Calculated properties

Formula & Symmetry & Method & Bulk elastic modulus [GPa] & experiment \\
\hline
Nb4Ni2C & Fd-3m & r2SCAN meta-GGA & 220 & - \\
Ag$_2$InBS$_4$ & I$\bar{4}$ & r2SCAN meta-GGA & 74 & - \\
Ag$_4$ZnGa & Pnma & r2SCAN meta-GGA & 102 & - \\
Ho$_2$CdSb$_4$ & P$\bar{4}$m2 & r2SCAN+rVV10 & 63 & - \\
K2MgSnO4 & I-4 & r2SCAN meta-GGA & 51 & - \\
Mn$_9$FeCo$_8$Al$_{18}$ & C2/m & r2SCAN meta-GGA & 122 & - \\
MgZnTeS & R3m & r2SCAN+rVV10 & 54 & - \\
Ag$_8$Cu$_8$Hg$_8$CrGe$_7$S$_{32}$ & I$\bar{4}$ & r2SCAN meta-GGA & 69 & - \\
alpha-bismuth sesquioxide & P2$_1$/c & r2SCAN meta-GGA & 55 & bulk modulus 85.4 GPa (alpha, monoclinic, powder, 300 K, high-pressure synchrotron XRD) \\
B2 PdIn & - & GGA-PBEsol & 137 & - \\
Ti$_{10}$Ga$_3$Sb$_3$ & P$\bar{6}$2m & r2SCAN meta-GGA & 123 & - \\
anti-NiAs-type niobium(III) nitride & - & GGA-PBEsol & 343 & NbN (hexagonal epsilon-NbN, P63/mmc): bulk modulus 373.3 GPa (ceramic, 300 K, ultrasonic interferometry) \\
Ba$_2$TaO$_4$ & I4/mmm & r2SCAN meta-GGA & 124 & - \\
SrZnGe$_2$ & Cmcm & r2SCAN+rVV10 & 60 & - \\
AgCdAlTe$_3$ & Cc & r2SCAN+rVV10 & 46 & - \\
Ti$_{10}$VBi$_5$ & I422 & r2SCAN meta-GGA & 95 & - \\
TiFe$_{14}$Ga & Cmmm & r2SCAN meta-GGA & 159 & - \\
Ir3S8 & R-3 & r2SCAN+rVV10 & 128 & - \\
ordered MgTe$_{0.75}$S$_{0.25}$ & P$\bar{4}$3m & r2SCAN+rVV10 & 43 & - \\
CuAu-type In$_{0.5}$Ga$_{0.5}$As & - & r2SCAN meta-GGA & 64 & - \\
chalcopyrite magnesium silicon diphosphide & - & r2SCAN meta-GGA & 79 & - \\
SrPdIn$_2$ & Cmcm & r2SCAN+rVV10 & 56 & - \\
HfVO$_4$ & C2/m & r2SCAN+U & 152 & - \\
TaAu$_2$ & Immm & r2SCAN meta-GGA & 207 & - \\
TmAgSn & P6$_3$mc & r2SCAN+rVV10 & 85 & - \\
Ag2CdSiTeS3 & Cm & r2SCAN+rVV10 & 55 & - \\
NdGaGe2O7 & P21/c & r2SCAN+rVV10 & 152 & - \\
ScNiB2 & Pnma & r2SCAN meta-GGA & 194 & - \\
Pd$_2$ZrIn & Fm$\bar{3}$m & r2SCAN meta-GGA & 152 & - \\
Co7Ir3 & Amm2 & r2SCAN meta-GGA & 215 & - \\
Ti3NbC2 & R-3m & DFT-LDA & 172 & - \\
MgHg$_2$Se$_3$ & Cc & r2SCAN+rVV10 & 52 & - \\